Calculated properties

Os4Pt5 (I4/mmm)
functional: AM05
mean density of states in a window of roughly ±0.2 eV centred on EF: 0.973 states/eV per atom

carbonyl sulfide (R3m)
functional: HSE06+D3(BJ)
volume: 21.6 Å3/atom

GeHgLi2S3Se (Cm)
functional: OFR2
volume: 21.6 Å3/atom

BiBr6CdRb (P312)
functional: r2SCAN
ΔHf: -1.30 eV per atom

Ag2HgSeSiTe3 (Cm), Cm order with 67% unlike pairs
functional: HSE06
calculated bandgap energy: 0.90 eV

TiW (P4/mmm)
functional: PBEsol
mean density of states in a window of roughly ±0.4 eV centred on EF: 1.466 states/eV per atom
energy relative to the ordered Fd-3m structure: 118.9 meV atom⁻¹

SeV2 (P4/nmm), +2.4% uniaxial strain along [001], other dimensions held
functional: LDA
mean density of states in a window of roughly ±0.2 eV centred on EF: 0.866 states/eV per atom

hafnium(IV) nitride (Pnma)
functional: r2SCAN
volume: 12.1 Å3/atom
lab value: Hf3N4 (I-43d): volume 10.75 Å³/atom (diffraction)

ordered AgBr0.5I0.5 (P4/mmm)
functional: r2SCAN
ΔHf: -0.46 eV per atom

In8As7Sb (P-4m2), +3.6% biaxial strain in the (001) plane
functional: r²SCAN+D3(BJ)-ATM
volume: 29.8 Å3/atom

Mg2S4Si (P-3m1)
functional: HSE06
unit-cell parameter a: 7.360 Å
c: 5.939 Å
density: 2.443 g/cm³
mean nearest-neighbour distance: 2.259 Å
shortest Mg–neighbor distance in the first coordination shell: 2.553 Å
longest Mg–neighbour distance in the first coordination sphere: 2.698 Å

S6Sn2Zr (P-3m1)
functional: r²SCAN+D3(BJ)
density: 4.208 g/cm³
mean nearest-neighbour distance: 2.567 Å
unit-cell parameter a: 3.663 Å
c: 17.69 Å
average nearest-neighbor distance at the 3-coordinate S site: 2.567 Å

LaY2RhPd2Ge3 (Amm2)
functional: MACE-MPA-0 (machine-learned potential)
ΔHf: -0.90 eV per atom

Fe3Mo (Pm-3n)
functional: r2SCAN
remark: doubtful
magnetization M: 1.47 μB per atom

Fe3Ni3Pt2 (R3m)
functional: PET-OMat-S (machine-learned potential)
volume: 12.7 Å3/atom

H6RhSr (R-3m)
functional: r2SCAN
remark: doubtful: it includes the strain energy of another functional's geometry
ΔHf: -0.10 eV per atom